Calculated properties

Task: estimate the r2SCAN result for a Mn-for-vanadium substitution in Ti3VN4 (Cmmm, #65) (substituted fraction x = 1/4) (remark: doubtful: the cells may be in different spin or electronic states, so their differences needn't come from the stated change).
Answer: length of lattice vector a 5.968 angstrom, unit-cell edge length b 8.437 angstrom, lattice constant c 2.999 angstrom, ⟨d⟩ from the doped site to its 6 NNs 2.159 angstrom and ΔV_atom/V_atom 1.973 %

Q: What does r2SCAN give for a Li-for-Ni substitution in HfNi4Au (F-43m, #216) (substituted fraction x = 1/16)?
A: The length of lattice vector a is 6.753 angstrom, the ⟨d⟩ from the doped site to its 6 NNs is 2.388 angstrom and the ΔV_atom/V_atom is 0.187 %.

Task: estimate the r2SCAN result for CaCrF5 (C2/m, #12).
Answer: length of lattice vector a 7.551 angstrom, unit-cell edge length b 8.158 angstrom and lattice constant c 7.554 angstrom

Q: What does r2SCAN give for BeZn7Te8 (Amm2)?
A: The length of lattice vector a is 8.571 angstrom, the unit-cell edge length b is 8.567 angstrom and the lattice constant c is 12.10 angstrom.

Q: What does r2SCAN give for a P-for-N substitution (site 1 of 3) in ordered ZnSn0.5Ge0.5N2 (Pmn21, #31) (substituted fraction x = 1/16)?
A: The length of lattice vector a is 6.537 angstrom, the unit-cell edge length b is 5.787 angstrom, the lattice constant c is 5.400 angstrom, the ⟨d⟩ from the doped site to its 4 NNs is 2.284 angstrom and the ΔV_atom/V_atom is 3.502 %.

Q: What does r2SCAN give for L12 Mg3In (Pm-3m, #221)?
A: The length of lattice vector a is 4.455 angstrom, the density ρ is 3.525 g/cc, the average distance from each atom to its closest neighbor is 3.150 angstrom and the mean Mg–neighbor distance (12 nearest neighbors) is 3.150 angstrom.

Task: estimate the PBEsol result for Fe7Co (Fmmm, #69) (remark: doubtful).
Answer: length of lattice vector a 4.802 angstrom, unit-cell edge length b 7.022 angstrom, lattice constant c 9.604 angstrom, density ρ 9.227 g/cc, average distance from each atom to its closest neighbor 2.399 angstrom and shortest interatomic distance 2.397 angstrom

Task: estimate the r2SCAN result for a Rh-for-Ta substitution in Ta3Al2C (P4132, #213) (substituted fraction x = 1/12).
Answer: length of lattice vector a 7.033 angstrom, ⟨d⟩ from the doped site to its 2 NNs 2.149 angstrom and ΔV_atom/V_atom -1.085 %

Q: What does r2SCAN give for Mg4Pd3In (P4/mmm, #123)?
A: The length of lattice vector a is 4.464 angstrom and the lattice constant c is 6.864 angstrom.

Q: What does r2SCAN give for NiCo2S4 (I41/amd, #141)?
A: The length of lattice vector a is 6.571 angstrom and the lattice constant c is 9.297 angstrom.

Q: What does r2SCAN give for Ge substituting for Ga (12-fold site) in SrCoGa5 (P4/mmm) (1 in 20)?
A: The length of lattice vector a is 4.286 angstrom, the lattice constant c is 7.012 angstrom, the ⟨d⟩ from the doped site to its 12 NNs is 3.087 angstrom and the ΔV_atom/V_atom is -0.180 %.

Q: What does r2SCAN give for a Ti-for-Zr substitution (site 3 of 5) in Zr12PdIn3 (P4/mmm, #123) (8.33% Ti-doped)?
A: The length of lattice vector a is 4.411 angstrom, the lattice constant c is 17.66 angstrom, the ⟨d⟩ from the doped site to its 12 NNs is 3.098 angstrom and the ΔV_atom/V_atom is -1.614 %.

Task: estimate the r2SCAN+D3(BJ) result for Cl substituting for S in Sb4SSeTe4 (R3m) (1 in 4).
Answer: length of lattice vector a 4.234 angstrom, lattice constant c 59.69 angstrom, ⟨d⟩ from the doped site to its 6 NNs 3.061 angstrom and ΔV_atom/V_atom 2.374 %

Q: What does r2SCAN+rVV10 give for SnB2O3F2 (P31m)?
A: The length of lattice vector a is 4.497 angstrom and the lattice constant c is 4.670 angstrom.
Experiment gives it a = 4.507 Å (single crystal, single-crystal X-ray diffraction).

Task: estimate the PBEsol result for HfCrAs (P31m, #157).
Answer: length of lattice vector a 6.746 angstrom and lattice constant c 3.437 angstrom

Q: What does HSE06 give for a P-for-S substitution in Li2PbSnS2Se2 (C2, #5) (substituted fraction x = 1/8)?
A: The length of lattice vector a is 10.69 angstrom, the unit-cell edge length b is 6.880 angstrom, the lattice constant c is 6.739 angstrom, the ⟨d⟩ from the doped site to its 3 NNs is 2.584 angstrom and the ΔV_atom/V_atom is -0.028 %.